DFT results

| formula | space group | case | functional | remark | result | experimental value |
|---|---|---|---|---|---|---|
| Y2MoN3 | P-1, no. 2 | - | DFT-r2SCAN | - | volume 13 Å³/atom | - |
| Pt3Si | I4/mcm | - | DFT-r2SCAN | - | density 17.29 g/cm³; energy above competing phases 109 meV/atom; cohesive energy 5.92 eV/atom; states at Fermi level 0.19 per eV per atom | Pt3Si (α, low-temperature, GePt3 type, C2/m): density 17.56 g/cm³ |
| GeTeSe | C2/c, no. 15 | - | r2SCAN+rVV10 | - | net moment 0.0 μB/atom | - |
| YMgCo2 | Pmma | double counting: fixed, bands: pbesol, kelvin: 600 | PBEsol+DMFT at 600 K with a fixed double counting | - | magnetic ions' share of the states at the poorer edge of the gap by DMFT, taken as 0 if there is no gap or a wide band sets it 0.00 % | - |
| Mn3FeGe3 | C2/m | - | DFT-r2SCAN | - | largest atomic moment 3.53 μB; magnetisation 1.30 T; size of the spin polarisation at Fermi level 16 %; lead of parallel spins over the best other order 12 meV per magnetic atom | - |
| Ta2PtSn3 | P-3m1, no. 164 | - | DFT-r2SCAN | - | volume 24 Å³/atom | - |
| MnNiCu2Al4 | R-3m | - | DFT-r2SCAN | - | largest atomic moment 3.85 μB; magnetisation 0.42 T; size of the spin polarisation at Fermi level 23 %; lead of parallel spins over the best other order 9 meV per magnetic atom | - |
| V4ZnSi3 | I4/mmm | - | DFT-r2SCAN | - | largest atomic moment 0.81 μB; magnetisation 0.00 T; size of the spin polarisation at Fermi level 0.00 %; lead of parallel spins over the best other order -14 meV per magnetic atom | - |
| CuFeRh2O5 | P63/mmc, no. 194 | - | r2SCAN+U | - | density 6.63 g/cm³; energy above competing phases 19 meV/atom | - |
| MgMo2N4 | Pmma, no. 51 | - | DFT-r2SCAN | - | volume 11 Å³/atom | - |
| HfMn3Co3Ni | R-3m, no. 166 | - | OFR2 | - | volume 13 Å³/atom | - |
| ScSiO3 | P21/c | - | DFT-r2SCAN | - | net moment 0.0 μB/atom | - |
| Gd2Mo2O7 | I41/a, no. 88 | - | r2SCAN+U | - | net moment 1.6 μB/atom | Gd2Mo2O7 (cubic pyrochlore, Fd-3m): saturation moment per atom 1.436 μB (powder, 2.5 K, magnetisation) |
| ScTiPt2 | P21/m, no. 11 | - | PET-MAD, harmonic, on a structure that the potential relaxed and DFT didn't | - | lowest optical phonon at Γ (negative if imaginary) by a learned potential 72 cm⁻¹; highest phonon at Γ without the LO shift by a learned potential 280 cm⁻¹; lowest phonon among the waves that double the cell (negative if imaginary) by a learned potential 46 cm⁻¹; most imaginary phonon (negative, or 0 if there is none) by a learned potential 0 cm⁻¹; top of the phonon spectrum by a learned potential 282 cm⁻¹; mean phonon frequency by a learned potential 154 cm⁻¹ | - |
| Nb6BiSb | Pm-3, no. 200 | (211) surface | DFT-r2SCAN | - | surface energy 1.9 J/m2 | - |
| TaV2In | Cmmm | - | DFT-r2SCAN | - | largest atomic moment 2.24 μB; magnetisation 0.00 T | - |
| ZrNbFe4 | F-43m, no. 216 | - | r2SCAN+rVV10 | - | largest atomic moment 2.47 μB; magnetisation 1.03 T; size of the spin polarisation at Fermi level 24 %; lead of parallel spins over the best other order 66 meV per magnetic atom | - |
| Al2SnO5 | Cmcm | - | r2SCAN+rVV10 | - | density 4.82 g/cm³; energy above competing phases 110 meV/atom; cohesive energy 5.88 eV/atom | - |
| CrVSbTe3 | Pnma, no. 62 | - | r2SCAN+rVV10 | - | energy of formation -0.3 eV/atom | - |
| LuMgTiH7 | P-1, no. 2 | - | r2SCAN+rVV10 | - | energy of formation -0.5 eV/atom | - |
| Cu2Ga5O2N | R-3m, no. 166 | - | DFT-r2SCAN | - | volume 12 Å³/atom | - |
| Ag2Nb2S5 | Cmcm | - | r2SCAN+rVV10 | - | volume 20 Å³/atom | - |
| dimanganese trioxide | C2/c, no. 15 | - | r2SCAN+U | - | bulk modulus 160 GPa | Mn2O3 (phase not stated): bulk modulus 169.1 GPa |
| Mn2InUO6 | R3, no. 146 | - | r2SCAN+U | - | largest atomic moment 4.15 μB; magnetisation 0.09 T; lead of parallel spins over the best other order -21 meV per magnetic atom | - |
| Zr2OSe3 | R-3m, no. 166 | - | r2SCAN+rVV10 | - | net moment 0.0 μB/atom | - |
| manganese dioxide | Pbcn, no. 60 | - | r2SCAN+U | - | gain of a spin spiral over the lowest collinear order 1.0 meV per magnetic atom; twist of the spin spiral 250 ° per nm; period of the spin spiral 14 Å | - |
| Sr5GeP2 | C2/c, no. 15 | - | DFT-HSE06 | - | theoretical band gap 0.4 eV | - |
| ferrous bromide | Pnnm, no. 58 | - | a study of an altermagnet's splitting in HSE06 (with r2SCAN+rVV10's k-mesh correction) | from a coarse k-mesh | mean altermagnetic splitting in HSE06 0.083 eV | - |
| Al2WO6 | P42/mnm, no. 136 | no spin | r2SCAN+rVV10 | - | volume 10 Å³/atom | - |
| LiAgGeO2 | P21/c, no. 14 | - | DFT-r2SCAN | - | energy of formation -1.5 eV/atom | - |
| Ni2NbSi | Cm | - | DFT-r2SCAN | - | energy of formation -0.5 eV/atom | - |
| Mg3MoN4 | P-1, no. 2 | - | DFT-r2SCAN | - | energy of formation -0.9 eV/atom | - |